DFT results

With PBE, we obtain for beta-lithium phosphate ((100)-plane biaxial strain: -0.75%) a volume per atom of 9.8 Å³/atom. Measurements on unstrained Li3PO4 (Pmn21) find a volume of 9.72 Å³/atom (diffraction).
With PBEsol, we obtain for Au2CuSn3 [C2/m, monoclinic] (-2% strain applied along the [010] axis) a volume per atom of 21.0 Å³/atom.
With LDA, we obtain for ZrAlPb2 [Pmma, orthorhombic] a volume per atom of 22.9 Å³/atom.
With CHGNet 0.3.0 (machine-learned potential), we obtain for spinel zinc indate (+2% strain applied along the [111] axis) a volume per atom of 13.3 Å³/atom.
Calculations on SnSi5C2Ge4 [Cm] with r2SCAN yield a volume per atom of 18.2 Å³/atom.
With SevenNet-l3i5 (machine-learned potential), we obtain for Cu2InGaSe4 [I-42m, tetragonal] (+2.25% strain applied along the [001] axis) a volume per atom of 24.1 Å³/atom.
With GFN1-xTB (tight binding), we obtain for SiC [Pmma] (remark: doubtful: it relaxed to a cell whose proportions differ from the given one's by over 8%) a volume per atom of 11.6 Å³/atom. Experiment gives SiC (27-layer polytype, R3m) a volume of 10.34 Å³/atom (diffraction).
With PBE+D3(BJ), we obtain for Zn2BiBr [P3m1] a volume per atom of 30.5 Å³/atom.
With r2SCAN, we obtain for Ca2SiN2Cl2 [C2/m, monoclinic] (2 GPa) a volume per atom of 19.1 Å³/atom.
Calculations on mercury(I) oxide [Pn-3m, cubic] with PBE yield a volume per atom of 24.5 Å³/atom.
With LDA, we obtain for Mg4GeSiO8 [P3m1, trigonal] a volume per atom of 10.5 Å³/atom.
Calculations on Hf2ZrTiO8 [Pmm2, orthorhombic] (3 GPa) with MACE-MPA-0 (machine-learned potential) yield a volume per atom of 11.0 Å³/atom.
With PBEsol, we obtain for Sn3As4 [P6_3/m, hexagonal] a volume per atom of 31.6 Å³/atom.
Calculations on ZnCd3S4 [Cm, monoclinic] (+1% strain applied along the [001] axis) with PET-OMat-S (machine-learned potential) yield a volume per atom of 24.7 Å³/atom.
Calculations on rubidium aluminate [Fd-3m, cubic] ((001)-plane biaxial strain: +0.8%) with PET-OMAD-S (machine-learned potential) yield a volume per atom of 16.4 Å³/atom. In experiments on unstrained RbAlO2 (Fd-3m), the volume is 15.47 Å³/atom (diffraction).
With rev-vdW-DF2, we obtain for PtVGeSi [Pm, monoclinic] ((001)-plane biaxial strain: -3%) a volume per atom of 15.0 Å³/atom.
With optB88-vdW, we obtain for MgZnO2 [R-3m, rhombohedral] (+4.5% strain applied along the [0001] axis) a volume per atom of 10.1 Å³/atom.
With MACE-MPA-0+D3(BJ) (machine-learned potential), we obtain for Mg2Cd4Se3Te3 [P3m1, trigonal] a volume per atom of 31.2 Å³/atom.
With rev-vdW-DF2, we obtain for TiMoS2Te2 [P-6m2, hexagonal] ((0001)-plane biaxial strain: +0.5%) a volume per atom of 21.6 Å³/atom.
Calculations on cubic SrSnO3 [Pm-3m] (at 2.5 GPa) with r2SCAN yield a volume per atom of 13.3 Å³/atom. Experiment gives SrSnO3 (Pnma) at ambient pressure a volume of 13.07 Å³/atom (diffraction).
With RPBE, we obtain for Hf2Cu [Fd-3m, cubic] a volume per atom of 21.5 Å³/atom. Measurements on Hf2Cu (I4/mmm) find a volume of 18.64 Å³/atom (diffraction).
Calculations on LaAlO3 [P63/mmc] with PET-OMat-S (machine-learned potential) yield a volume per atom of 13.7 Å³/atom. Measurements on LaAlO3 (Pm-3m) find a volume of 11.11 Å³/atom (diffraction).
Calculations on InGa4AlN6 [Cm, monoclinic] ((010)-plane biaxial strain: -1%) with GFN1-xTB (tight binding) yield a volume per atom of 13.3 Å³/atom.
With rigid-ion Morse (force field), we obtain for Mg2ZnO3 [C2/m] a volume per atom of 9.4 Å³/atom.